Calculated properties

Crystal, Space group, System, Theory, Remark, Result, observed
AgScO2, P63/mmc, on the lattice of AgGaO2, r2SCAN meta-GGA, -, electron effective mass m* 0.56 m₀, -
zinc-blende InAs, F-43m, -, GFN1-xTB (tight binding), -, average volume per atom 28.2 Å^3/atom, volume 27.79 Å³/atom (diffraction)
zinc-blende CdS, F-43m, +1.5% biaxial strain in the (110) plane, PBEsol on HSE06 bands + SOC, -, "direction-averaged μe at 300 K 379.5 cm²/Vs; electron mobility μn (avg. in strained plane, T = 300 K) 388.1 cm²/Vs; 300 K electron mobility, perpendicular to the plane of strain 362.2 cm²/Vs; one-third of the trace of the hole mobility tensor at 300 K 41.55 cm²/Vs; ⟨μh⟩ in the strained plane (300 K) 23.26 cm²/Vs; hole mobility μh normal to the plane of strain at 300 K 78.12 cm²/Vs", "unstrained CdS (sphalerite, F-43m): electron mobility 20 cm²/(V s); unstrained CdS (wurtzite, P63mc): hole mobility 50 cm²/(V s) (300 K)"
A15 Nb3Sb, -, -, SCAN, doubtful: it includes the strain energy of another functional's geometry, enthalpy of formation -0.38 eV per atom, -